First-principles data

optB86b-vdW gives cubic InN (at 5 GPa) a volume of 15.3 Å³ per atom. In experiments on InN (P63mc) at ambient pressure, the volume is 15.39 Å³/atom (diffraction).
DFT (PBEsol) gives monoclinic CuHg2ScSe4 (Cm) a volume of 26.1 Å³ per atom.
DFT (PBEsol) predicts that rhombohedral Al5N4As (R-3m) has a volume of 10.3 Å³ per atom.
r2SCAN meta-GGA predicts that CoPt4Ni3Si4 (Pm) (-1.5% biaxial strain in the (001) plane) has a volume of 12.5 Å³ per atom.
PET-OMat-S (machine-learned potential) gives rhombohedral CdMg3S3Te (R3m) a volume of 26.3 Å³ per atom.
HSE06+D3(BJ) gives trigonal Ag8CuSn3 (P3m1) (at 0.5 GPa) a volume of 18.2 Å³ per atom.
DFT (PBEsol) gives cubic Pt7Pb (Fm-3m) (-2% biaxial strain in the (110) plane) a volume of 15.8 Å³ per atom.
r2SCAN meta-GGA gives tetragonal TiNbAu8 (P4/m) (remark: doubtful) a volume of 17.2 Å³ per atom.
PET-OMat-S (machine-learned potential) gives tetragonal Np2Rh2Al (P4/mbm) a volume of 19.8 Å³ per atom.
MACE-MPA-0 (machine-learned potential) predicts that orthorhombic Y2Sc2InN5 (Imm2) has a volume of 13.1 Å³ per atom.
PBEsol+D3(BJ) predicts that fcc Ag (+0.75% biaxial strain in the (111) plane) (remark: doubtful: the k-mesh, or the interpolation on it, may be too coarse) has a volume of 16.1 Å³ per atom. As measured, unstrained Ag (Fm-3m) has a volume of 17.05 Å³/atom (293 K, diffraction).
HSE06+D3 predicts that orthorhombic IF5 (Cmc21) (at 4 GPa) has a volume of 13.9 Å³ per atom. In the lab, IF5 (C2/c) at ambient pressure shows a volume of 15.91 Å³/atom (diffraction).
MACE-MPA-0 (machine-learned potential) predicts that trigonal TlNiAlF6 (P312) (+1.2% biaxial strain in the (0001) plane) has a volume of 16.4 Å³ per atom.
r2SCAN meta-GGA gives NaAg2AlH6 (Fm-3m) a volume of 10.5 Å³ per atom.
PET-OMat-S (machine-learned potential) gives orthorhombic K2SnHfSe4 (Cmmm) (P2/m order with 62% unlike pairs) a volume of 29.1 Å³ per atom.
HSE06 hybrid DFT predicts that monoclinic Ag2HfS2Se (C2/m) (+2% uniaxial strain along [010]) has a volume of 23.3 Å³ per atom.